First-principles data

hexagonal La2O3 (P-3m1), +1.5% strain applied along the [1-100] axis / mBEEF / average volume per atom 16.4 Å^3/atom; vs experiment: unstrained La2O3 (Ia-3): volume = 18.62 Å³/atom (diffraction)
Sr2AgCuO4 (C2/m) / MACE-MPA-0 (machine-learned potential) (remark: doubtful: the cell is unstable against strain in DFT) / isotropic shear modulus μ (Hill approximation) 30.31 GPa / Young's modulus (Voigt–Reuss–Hill average) 80.95 GPa / Poisson's ratio (Hill) 0.335 / longitudinal sound speed in the polycrystalline material 4.690 km s⁻¹ / transverse wave speed c_T in a polycrystalline solid 2.335 km s⁻¹ / θ_D from elastic constants 314.0 K
Ca2Ni3 (P-3m1) / OFR2 / formation enthalpy -0.11 eV/atom
CaAg3Si2 (Cmmm), in the CaAg3Ga2 lattice / r2SCAN+D3(BJ)-ATM / density of states within about 0.2 eV of the Fermi energy 0.311 states/eV per atom
BaMg2H6 (P4/mmm) / HSE06 / lowest zone-center optical phonon frequency (negative if imaginary) 151.6 cm⁻¹
Pt5Ga (P-62m) / r2SCAN-L / average volume per atom 15.5 Å^3/atom
Lu4Se3O4 (Amm2) / PBEsol / effective mass of electrons 0.11 m0
SnO2 (Pbca), +1% biaxial strain in the (001) plane / SevenNet-l3i5 (machine-learned potential) / average volume per atom 11.6 Å^3/atom; vs experiment: unstrained SnO2 (P42/mnm): volume = 11.91 Å³/atom (diffraction)
Cd3HgS3Te (Pc) / r2SCAN / average distance d_avg from Hg to the 4 nearest atoms 2.636 Å / average distance d_avg from Cd to the 4 nearest atoms 2.623 Å
PbWO5 (Cm) / PBEsol / formation enthalpy -1.49 eV/atom
HfTa3In8 (I4/mmm) / PBEsol / average volume per atom 21.3 Å^3/atom
CsSrH2F (P4/mmm), under biaxial strain of +3% in the (001) plane / r2SCAN / strain along the (001) plane normal -0.749 %
ScRhNi2 (P4/mmm) / MS-B86bl / net magnetization 0.25 Bohr magnetons per atom
ZnTlAlSeTe3 (P1) / r2SCAN+SOC / average volume per atom 31.3 Å^3/atom
LaYO2Se (I4mm) / PBEsol / average volume per atom 18.6 Å^3/atom
MgCaZn3Te5 (Imm2) / PBEsol / directionally averaged hole effective mass (harmonic mean) 0.684 m0
CdZn4Se2Te3 (R3m) / HSE06 / computed E_g (direct) 1.525 eV
Hf3ZrC2N2 (P4/mmm) / HSE06 / formation enthalpy -1.49 eV/atom
Nb2Fe (I4/mcm) / r2SCAN / a-axis length 5.999 Å / cell parameter along the c axis 5.183 Å / density 8.605 g/cm³ / average distance from each atom to its closest neighbor 2.590 Å
Ni3ZnC (Pm-3m), under biaxial strain of +1.6% in the (001) plane, other dimensions fixed / HSE06 / density of states within about 0.2 eV of the Fermi energy 0.604 states/eV per atom / energy difference ΔE with respect to the unstrained lattice 7.831 meV atom⁻¹ / ⟨σ_∥⟩ (tension positive) 7.127 GPa
Rb2SF4Br2 (I4/mmm) / SevenNet-l3i5 (machine-learned potential) / formation enthalpy -1.70 eV/atom
In2SiGeO7 (P21) / MACE-MPA-0+D3(BJ) (machine-learned potential) / bulk modulus 126 GPa
BaZnGa2Si (I-4m2) / LDA / density of states within about 0.2 eV of the Fermi energy 0.284 states/eV per atom
YRu2Ga2B (P4/mmm) / SevenNet-l3i5 (machine-learned potential) / lowest zone-center optical phonon frequency (negative if imaginary) 47.64 cm⁻¹
Y2AlSi3 (Imm2) / PBEsol / computed bandgap 0.00 eV
Pd2Ga3 (P-3m1) / HSE06 (remark: without LO-TO splitting) / highest Γ-point phonon frequency 214 cm⁻¹
Zr2Se (P63/mmc), under biaxial strain of +1.5% in the (11-20) plane / LDA / computed bandgap 0.00 eV
Hf3Zr3Rh4Cu2 (I4/mmm) / r2SCAN+rVV10 / density of states within about 0.4 eV of the Fermi energy 0.750 states/eV per atom / alloy formation enthalpy from the P4/mmm parent compounds Hf3Rh2Cu and Zr3Rh2Cu 0.807 meV atom⁻¹
TiTaCu (P4/nmm), pressurized to 3 GPa / SevenNet-l3i5 (machine-learned potential) / lowest zone-center optical phonon frequency (negative if imaginary) 85.02 cm⁻¹
Ta4CN (P-3m1) / PBEsol / formation enthalpy -0.81 eV/atom
YZr2N3 (I4/mmm), under biaxial strain of +1% in the (001) plane / r2SCAN+SOC / density of states within about 0.2 eV of the Fermi energy 0.270 states/eV per atom / energy difference ΔE with respect to the unstrained lattice 4.075 meV atom⁻¹ / ⟨σ_∥⟩ (tension positive) 4.926 GPa
TiRuCoGa (F-43m) / SevenNet-0 (machine-learned potential) / formation enthalpy -0.61 eV/atom